Simulation summary

potassium copper gold chloride (K2CuAuCl6) in I4/mmm, No. 139; DFT (r2SCAN); formation energy from the elements -1.3 eV per atom
Ba2SeH2 in I4/mmm, No. 139; hybrid DFT (HSE06); effective mass of electrons 0.46 m_0
intermetallic Mn7Ru in I4/mmm, No. 139; MACE-MPA-0 (machine-learned potential) (remark: not the ground state); incompressibility 140 GPa
ordered Rb0.5K0.5HSO3 in P1, No. 1, uniaxially strained by +3% along [001], zero transverse strain; DFT (r2SCAN) (remark: doubtful); harmonic mean of the directional hole effective masses 4.641 m_0
ScAlN2 in R-3m; DFT (LDA); theoretical bandgap 0.6 eV
SrCaSnGeSe4 in P-1; hybrid DFT (HSE06); formation energy from the elements -1.2 eV per atom
NbAs in I41md, -2.25% uniaxial strain along [110], other dimensions held; hybrid DFT (HSE06); ΔE vs. the undeformed cell 12.18 meV per atom; axial stress under uniaxial loading (tensile positive) -10.38 GPa
intermetallic V5W3Pd4 in Imm2, No. 44; optB88-vdW (remark: doubtful: the average over energy may be far from the value at the Fermi level itself, and can even change the other way); electronic density of states near the Fermi level (within about 0.4 eV) 0.890 states/eV per atom
tantalum niobium nitride (TaNb5N6) in R3, No. 146; DFT (PBEsol); electronic density of states near the Fermi level (within about 0.4 eV) 0.333 states/eV per atom
TeSeO4 in Ima2, No. 46; DFT (PBEsol); V/N 15 Å3/atom; vs lab value: TeSeO4 (P1): volume 15.14 Å³/atom (diffraction)
cesium ytterbium fluoride (CsYbF3) in Pm-3m, No. 221; DSH (remark: 4f levels left out); theoretical bandgap 12.7 eV
Sn9Si2C in P3m1, -1.6% uniaxial strain along [1-100]; DFT (r2SCAN); average lateral strain 0.394 %
Fe2InS2 in I4/mmm; PBEsol+DMFT; maximum dynamically screened moment of a d shell in the paramagnetic state 0.190 μ_B; maximum equal-time d-shell moment 1.809 μ_B; quasiparticle mass renormalisation 1.341
ordered Sc0.25Al0.75N in R3m, No. 160, biaxial ε_∥ = -0.75%, (11-20) plane; DFT (r2SCAN); theoretical direct band gap 3.676 eV
YTaN2O in P4mm, No. 99, at p = 10 GPa; HLE17; harmonic mean of the directional hole effective masses 0.478 m_0
rubidium gold fluoride (RbAuF6) in R-3, No. 148; r2SCAN+rVV10 (remark: doubtful); effective mass of electrons 5.05 m_0
ordered MgMnS1.5Se0.5 in Cm, No. 8, uniaxial strain ε = +2% along [001]; hybrid DFT (HSE06); V/N 23 Å3/atom
Cu2ScIn5P4S4 in I-42m, No. 121; DFT (PBEsol); formation energy from the elements -0.4 eV per atom
1T-palladium diselenide; HSEsol; theoretical bandgap 0.0 eV; vs lab value: PdSe2 (distorted pyrite-type orthorhombic, Pbca): band gap 0.4 eV
cobalt platinum palladium silicide (CoPtPd2Si5) in P3m1, No. 156, uniaxial strain ε = -3% along [0001]; HSEsol+SOC; V/N 15 Å3/atom
lithium manganese telluride (Li4MnTe4) in I-42m, No. 121; hybrid DFT (HSE06); magnetization M 0.3 μB per atom
Hf2TiSiO8 in P2/m, No. 10; DFT (r2SCAN) (remark: doubtful); effective mass of electrons 1.39 m_0
vanadium pentoxide (V2O5) in Pbam, No. 55; r2SCAN0; theoretical bandgap 3.5 eV; vs lab value: V2O5 (Pmmn): band gap 2.1 eV
Sn3CGe2 in P-4m2, No. 115, uniaxial strain ε = +1.5% along [001]; DFT (PBEsol); electronic density of states near the Fermi level (within about 0.4 eV) 0.177 states/eV per atom; ΔE vs. the undeformed cell 0.992 meV per atom; axial stress under uniaxial loading (tensile positive) 1.045 GPa